Formula	Space group	System	Method	Remark	Result	expt.
GeSi	P1	neutral Li_i, 32-atom supercell, Ge-rich conditions	PBEsol	-	defect formation enthalpy ΔHf 0.2 eV	-
NiZn	-	(110) film, about 8 Å thick, with Hg for the outermost Zn	PBEsol	-	density of states within about 0.2 eV of the Fermi energy 0.611 states/eV per atom	-
AsTa	I41md	-	PBEsol	-	unit cell dimension a 3.427 angstrom; c-axis lattice parameter 11.65 angstrom	a = 3.437, c = 11.656 Å (NbAs type)
CdMg2O6Zn3	P3m1	neutral Vac_O (site 2 of 6), 48 atoms/cell	HSE06	-	computed maximum gap around the Fermi energy 1.871 eV; computed occupied-unoccupied gap 1.871 eV	-
BeCdSe3Zn	P3m1	(11-20) surface plane, 4.0 Å thick film	r2SCAN	-	electron affinity χ 3.3 eV	-
tetradymite-type Sb2SeTe2	-	-	MACE-MPA-0+D3(BJ) (machine-learned potential)	-	volume per atom 30 Å3/atom	volume = 30.32 Å³/atom (302 K, diffraction)
TiTaCN	R3m	neutral Ta vacancy, 28-atom cell	PBE	-	density of states within about 0.4 eV of the Fermi energy 0.283 states/eV per atom	-
B2 AgSc	-	(1 1 0) surface plane, 12.2 Å thick film	r2SCAN+rVV10	doubtful: it includes the strain energy of another functional's geometry	surface formation energy 1.4 J/m^2	-
Cl6Tl2W	Fm-3m	(1 1 1) surface plane, 5.8 Å thick film	PBE	-	avg. NN distance rNN 2.568 angstrom; z_max − z_min of the slab's atomic positions 2.713 angstrom; smallest interatomic separation 2.380 angstrom	-
InN	-	(10-10) surface plane, 12.3 Å thick film	r2SCAN+rVV10	doubtful: it includes the strain energy of another functional's geometry	surface formation energy 1.6 J/m^2	-
HfZrS4	P2/m	sheet, 1 layer	PBE0+D3(BJ)	-	electron affinity χ 4.8 eV	-
V2Zr	I41/amd	Ta_Zr, 12.5% Ta doping, +2.4% biaxial strain in the (001) plane	PBEsol	-	density of states within about 0.4 eV of the Fermi energy 1.702 states/eV per atom	-